r²SCAN+D3(BJ) run on SnZrHfS3Se3 (Cm, #8) finished: calculated Eg = 0.69 eV
r²SCAN+D3(BJ) run on C20H17ClN2O4 (P1), at 2 GPa finished: volume per atom = 8.7 A^3/atom [expt.: C20H17ClN2O4 (P1) at ambient pressure: volume 10.29 Å³/atom (296 K, diffraction)]
DD-r²SCANH run on Ge2H6O2S (Cmcm, #63) finished: calculated lowest direct bandgap = 6.104 eV
SOGGA run on Lu2Pb2O5 (P4/mmm, #123) finished: calculated Eg = 0.37 eV